With DFT (r2SCAN), we obtain for hexagonal titanium selenide Ti$_2$Se (P6$_3$/mmc) an atomic volume of 17.5 A^3/atom. Measurements on Ti2Se (Pnnm) find a volume of 16.46 Å³/atom (diffraction).

Calculations on cubic intermetallic CaMgZnAl (F$\bar{4}$3m) (at a pressure of 4.5 GPa) with DFT (r2SCAN) yield a lowest zone-center optical phonon frequency (negative if imaginary) of 133.0 cm-1.

With r2SCAN+SOC, we obtain for monoclinic Ag$_2$HgSnS$_3$Se (Cm) (uniaxially strained by -2% along [010]) a calculated direct gap E$_g$,dir of 0.205 eV.

With DFT (r2SCAN), we obtain for hexagonal intermetallic LuPt$_2$Al$_3$ (P6/mmm) a bulk resistivity at room temperature of 25.1 μΩ·cm.

With DFT (r2SCAN), we obtain for monoclinic scandium copper silver selenide Sc$_2$CuAgSe$_4$ (Cm) (at a pressure of 1.5 GPa) a largest Se–ligand distance in the first coordination shell of 2.799 angstrom and a volume change of -2.610 %.

With PET-OMAD-S (machine-learned potential), we obtain for Sc2AuCuGe2 (P3m1) an elastic stiffness c44 of 67.55 GPa, a Poisson's ratio (Hill) of 0.271, a speed of sound (longitudinal, polycrystalline) of 4.813 km/s, a transverse wave speed c$_T$ in a polycrystalline solid of 2.696 km/s and a Debye temperature (elastic) of 347.0 K.

With HISS, we obtain for orthorhombic BaTiMnAs$_2$O (Pmmm) a density of states N(E) averaged over approximately E$_F$ ± 0.4 eV of 0.126 states/eV per atom, a spin polarisation near the Fermi level of 6.41 % and a maximum site-projected spin moment of 4.154 μ_B.

With r2SCAN+rVV10, we obtain for monoclinic ordered Ba$_2$Si$_{0.5}$Ge$_{0.5}$S$_2$Se$_2$ (Pm) an atomic volume of 28.6 A^3/atom.